DFT results

When tetragonal VIr ([110]–[001] shear strain: +3.6%) is calculated with r2SCAN, the mean NN distance is 2.609 angstrom, the minimum first-shell coordination distance d$_{min}$ of Ir is 2.609 angstrom and the longest Ir–X distance (X = first-shell neighbor) is 2.738 angstrom.
When MgZn2Te3 (space group P3m1) is calculated with PET-OMat-S (machine-learned potential) (remark: without LO-TO splitting), the ω$_{max}$(Γ) is 264 cm-1.
When HfPtSi (space group Pnma) is calculated with PBEsol, the volume per atom is 16 Å^3/atom. As measured, it has a volume of 15.91 Å³/atom (diffraction).
We ran HSEsol on Mo$_6$IrPt (space group Pm-3, no. 200) and found that its calculated E$_{gap}$ is 0.0 eV.
When Na2SrS2 (space group P-3m1) is calculated with LDA, the volume per atom is 23 Å^3/atom.
We ran PET-OMat-S (machine-learned potential) on TiRu$_2$MoN$_4$ (space group P3m1, no. 156) and found that its enthalpy of formation is -0.2 eV/atom.
When MoRu$_2$ (space group P-6m2, no. 187) is calculated with PBEsol, the volume per atom is 14 Å^3/atom.
When TaRhNi4 (space group F-43m) (+0.75% biaxial strain in the (001) plane) is calculated with r2SCAN, the D(E) averaged from about 0.2 eV below to about 0.2 eV above E$_F$ is 1.042 states/eV per atom, the energy difference ΔE with respect to the unstrained lattice is 1.870 meV per atom and the avg. in-plane stress (+ = tension) is 3.236 GPa.